Mg2SiO4 (space group Pmma) by r²SCAN → volumetric mass density 3.39 g cm⁻³, energy relative to competing phases 77 meV/atom, energy of cohesion 5.77 eV per atom [measured: Mg2SiO4 (forsterite, Pnma): density 3.214 g/cm³ (at STP)]
Al7As3S6 (space group F222) by G0W0@r2SCAN (with r2SCAN's spin-orbit coupling added) → calculated smallest direct gap from G0W0 with spin-orbit coupling 3.20 eV, calculated difference between the direct and fundamental band gaps (G0W0+SOC) 0.02 eV
CoNi9 (space group No. 63) by r²SCAN → net magnetic moment μ 0.84 μ_B/atom [measured: Co0.1Ni0.9 (alloy, fcc, Fm-3m): saturation moment per atom 0.712 μB (298 K)]
Ag3Sn5P6 (space group I-42m) by r²SCAN → volumetric mass density 5.55 g cm⁻³, energy relative to competing phases 47 meV/atom, energy of cohesion 3.24 eV per atom
GaAlSbAs (space group No. 160) by HSE → calculated energy band gap 0.22 eV
SnO (space group No. 29) by HSE06 with spin-orbit coupling → offset of the lowest direct bandgap above the fundamental bandgap (HSE06 hybrid functional with spin–orbit interaction) 0.52 eV, Eg(HSE06) − Eg(HSE06+SOC) 0.05 eV
Be2B2O5 (space group No. 4) by HSE → mean atomic volume 7.1 Å³ per atom
AlP (space group No. 173) by r²SCAN → enthalpy of formation -0.68 eV per atom [measured: AlP (zincblende, F-43m): formation enthalpy -164.4 kJ/mol (298.15 K)]
LiZn3GaO5(120) surface (space group No. 33) by r²SCAN → ionization energy 5.77 eV
Tl2WO6 (space group No. 2) by HSE → net magnetic moment μ 0.00 μ_B/atom
Ti2W3N5(015) surface (space group No. 38) by r²SCAN → surface energy γ 2.59 J/m2
Be2GaPN4 (space group No. 3), NM calculation by r²SCAN → mean atomic volume 8.7 Å³ per atom
MgHf2O5 (space group No. 63) by r²SCAN → volumetric mass density 7.23 g cm⁻³, energy relative to competing phases 42 meV/atom, energy of cohesion 7.13 eV per atom
BaUO4 (space group No. 57) by HSE → calculated minimum vertical gap between the valence and conduction bands 4.04 eV
LaTa2O6 (space group No. 12) by r²SCAN → enthalpy of formation -3.24 eV per atom
Na3Ga3Te2O12 garnet by r²SCAN → volumetric mass density 5.09 g cm⁻³, energy relative to competing phases -34 meV/atom, energy of cohesion 4.27 eV per atom
Lu2Os (space group No. 139), helium interstitial defect (He_i) by r²SCAN → binding energy of an extra helium atom to the host lattice -1.40 eV, partial atomic volume of a single added He atom 6.6 Å^3, change in the cell's net magnetic moment due to a single helium interstitial 0.00 μB
IrSbP (space group No. 14) by r2SCAN+rVV10 → volumetric mass density 10.31 g cm⁻³, energy relative to competing phases -12 meV/atom, energy of cohesion 5.26 eV per atom
WTe2S2O15 (space group No. 2) by r2SCAN+D4 → calculated energy band gap 1.79 eV
La4ON (space group No. 129) by r²SCAN → volumetric mass density 6.59 g cm⁻³, energy relative to competing phases 42 meV/atom, energy of cohesion 5.43 eV per atom, DOS at the Fermi level 0.46 per eV per atom
ThAl3 (space group No. 194) by r²SCAN → bulk modulus B 89 GPa
FeB-type LaSi by r²SCAN → average energy of a set of vacancies 1.76 eV
rhombohedral LaAlO3 (space group No. 167) by HSE → high-frequency dielectric constant 4.17, minimum optical phonon frequency at q = 0 43 cm-1, highest zone-centre phonon wavenumber with the longitudinal-optical (LO) correction 771 cm-1 [measured: electronic permittivity 4.51 (perovskite, single crystal, FTIR reflectivity with factorized TO-LO fit)]
LiCa2ICl4 (space group P-1) by r2SCAN+rVV10 → net magnetic moment μ 0.00 μ_B/atom